First-principles data

- GeSiO3 (Pm-3m): DFT-r2SCAN average volume per atom 9.2 Å3/atom
- LiBSe$_2$ (P3m1, no. 156), +3% biaxial strain in the (0001) plane: DFT (LDA) average volume per atom 18.0 Å3/atom
- AgBiV$_4$O$_{12}$ (P-1, no. 2): PET-OMAD-S (machine-learned potential) average volume per atom 14.9 Å3/atom
- La$_2$ScFeO$_6$ (R-3, no. 148), at 5 GPa: DFT-PBEsol (remark: doubtful) average volume per atom 11.5 Å3/atom
- rutile FeF$_2$ (P4$_2$/mnm, no. 136): PET-OMat-S (machine-learned potential) average volume per atom 12.8 Å3/atom [measured: volume = 12.16 Å³/atom (diffraction)]
- CuGaW$_2$O$_8$ (P2, no. 3), -1.2% uniaxial strain along [001]: r²SCAN+D3(BJ) average volume per atom 10.6 Å3/atom
- Ga$_3$Al$_3$As$_5$Sb (P3m1, no. 156): PET-OMat-S (machine-learned potential) average volume per atom 24.6 Å3/atom
- awaruite (Ni$_3$Fe): MACE-MPA-0 (machine-learned potential) average volume per atom 11.2 Å3/atom [measured: volume = 11.14 Å³/atom (diffraction)]
- beta-Ge3N4 (P63/m), started as P63: DFT-PBEsol average volume per atom 12.4 Å3/atom
- Pt$_2$NiCu$_9$ (P4/mmm, no. 123): DFT-r2SCAN average volume per atom 12.2 Å3/atom
- In$_3$GaP$_4$ (Amm2, no. 38): DFT-r2SCAN average volume per atom 24.3 Å3/atom
- MnP-type PdSi (Pnma, no. 62): DFT-PBEsol average volume per atom 14.6 Å3/atom [measured: volume = 14.51 Å³/atom (diffraction)]